Computed values

Formula	Space group	System	Functional	Result	measured
CsLiZnO2	P3m1	-	DFT-PBEsol	lowest zone-center optical phonon frequency (negative if imaginary) 61.96 cm^-1; orientationally averaged electronic relative permittivity ε_r,∞ 4.309; long-wavelength index of refraction (isotropic average) 2.076	-
ordered GaP0.5Sb0.5	C2/m	-	DFT (LDA)	lowest zone-center optical phonon frequency (negative if imaginary) 70.88 cm^-1	-
TiRu2PtAl2	Cmmm	-	DFT-PBEsol	lowest zone-center optical phonon frequency (negative if imaginary) 115.8 cm^-1	-
Y2GaTe	R-3m	-	DFT-PBEsol	lowest zone-center optical phonon frequency (negative if imaginary) 122.2 cm^-1; ρ_ab (phonon-limited, 300 K) 32.09 μΩ-cm; c-axis ρ_e-ph at 300 K 59.01 μΩ-cm; electron-phonon coupling parameter 0.330; conduction-electron mean free path at 300 K 6.967 nm	-
chalcopyrite zinc tin phosphide	-	ε_biax = +2.4% in the (100) plane	DFT (r2SCAN)	lowest zone-center optical phonon frequency (negative if imaginary) 87.04 cm^-1; mean phonon thermal conductivity κ_ph at a temperature of 300 K 30.33 W/(m K); 300 K lattice thermal conductivity (LTC) transverse to the c axis 29.80 W/(m K); phonon thermal conductivity along the c-axis at 300 K 31.40 W/(m K); average κ_L at 300 K (isotopically pure) 34.10 W/(m K)	unstrained ZnSnP2 (I-42d): thermal conductivity 4.2 W/(m K) (polycrystal, 300 K, flash thermal diffusivity)
CaScZn4	Pmmm	ε_biax = +2% in the (001) plane	PET-MAD-S 1.6 (machine-learned potential)	lowest zone-center optical phonon frequency (negative if imaginary) 83.32 cm^-1	-
ScTaO4	I41md	-	DFT (r2SCAN)	lowest zone-center optical phonon frequency (negative if imaginary) 99.29 cm^-1; mean phonon thermal conductivity κ_ph at a temperature of 300 K 9.818 W/(m K); 300 K lattice thermal conductivity (LTC) transverse to the c axis 9.314 W/(m K); phonon thermal conductivity along the c-axis at 300 K 10.82 W/(m K); average κ_L at 300 K (isotopically pure) 9.820 W/(m K)	-
K2GeSnBi2	P3m1	-	PET-MAD-S 1.6 (machine-learned potential)	lowest zone-center optical phonon frequency (negative if imaginary) 29.30 cm^-1	-